Calculated properties

CsWS3 (space group C2/m), neutral W vacancy, W-rich
functional: r²SCAN+rVV10
formation energy E_f: 2.72 eV

Ba8La6H32Se (space group R-3)
functional: r²SCAN+rVV10
ρ: 4.54 g cm⁻³
E_compound − E_competing phases: 7 meV per atom
cohesive energy of the solid: 3.32 eV atom⁻¹

beryllium telluride (space group F-43m)
functional: QSGW
calculated bandgap energy: 3.55 eV
experiment: band gap = 2.7 eV (zincblende)

KLi5Nb6O12 (space group P63/mmc)
functional: r2SCAN
modulus of elasticity in shear: 107 GPa
E-modulus: 264 GPa

Ti3Mn2Si3 (space group P63/mcm)
functional: r2SCAN
ρ: 5.14 g cm⁻³
E_compound − E_competing phases: 44 meV per atom
cohesive energy of the solid: 4.97 eV atom⁻¹
total DOS at the Fermi energy: 0.58 per eV per atom

Ru5Os3PdPt (0001) surface (space group R-3m)
functional: RPBE
remark: relaxed again to a volume 8% larger than its try's
RPBE adsorption energy of H: -0.31 eV

NbBO4 (space group I41/amd)
functional: HSE06
magnetic moment per atom: 0.00 μB per atom

NaSrSb (space group F-43m)
functional: HSE06
calculated Eg^dir: 2.30 eV
calculated band gap in the presence of spin-orbit coupling: 2.08 eV

NaNd12Te14 (space group Pmm2)
functional: r²SCAN+rVV10
remark: 4f moments left out
magnetic moment per atom: 0.00 μB per atom

Ba4Zn5As4O3 (210) surface (space group Pmna)
functional: r2SCAN
specific surface energy: 0.70 J m-2

(C3AsN3F8)3(C3AsN3IF7) (space group P1)
functional: rev-vdW-DF2
formation energy from the elements: -1.20 eV atom⁻¹

vanadium pentafluoride (space group P-4)
functional: r²SCAN+rVV10
formation energy from the elements: -2.92 eV atom⁻¹
experiment: VF5 (orthorhombic, Pnma): formation enthalpy = -1481 kJ/mol

La3GaN (space group Pm-3m)
functional: r²SCAN+rVV10
magnetic moment per atom: 0.00 μB per atom

YTiSbO6 (space group P312)
functional: HSE06
calculated bandgap energy: 4.64 eV

Zn3OsW4O16 (space group P2/c)
functional: r²SCAN+U
average volume per atom: 11.0 Å3/atom

Ca2Hf3Ge4 (space group Pnma)
functional: r2SCAN
average volume per atom: 21.1 Å3/atom

CaScO2 (10-14) surface (space group R-3m)
functional: r2SCAN
specific surface energy: 0.84 J m-2

Ca3PtO6 (space group R-3), neutral O vacancy
functional: r2SCAN
change in net spin moment caused by a single vacancy: -2 Bohr magnetons

TiBeC (11-28) surface (space group P63/mmc)
functional: r2SCAN
specific surface energy: 2.92 J m-2

Li3La3W2O12 (110) surface (space group Ia-3d)
functional: r2SCAN
specific surface energy: 0.94 J m-2

BaSc2Ge2 (space group I4/mmm)
functional: r²SCAN+rVV10
average volume per atom: 27.3 Å3/atom

Ti4PdZnGa10 (space group Pmmm)
functional: r2SCAN
modulus of elasticity in shear: 70 GPa
E-modulus: 175 GPa

KAgGeF6 (space group P312)
functional: HSE06
calculated Eg^dir: 5.03 eV
calculated band gap in the presence of spin-orbit coupling: 4.88 eV
ρ: 3.52 g cm⁻³
E_compound − E_competing phases: 2 meV per atom

V2W4O17 (space group P2/m)
functional: r2SCAN
magnetic moment per atom: 0.00 μB per atom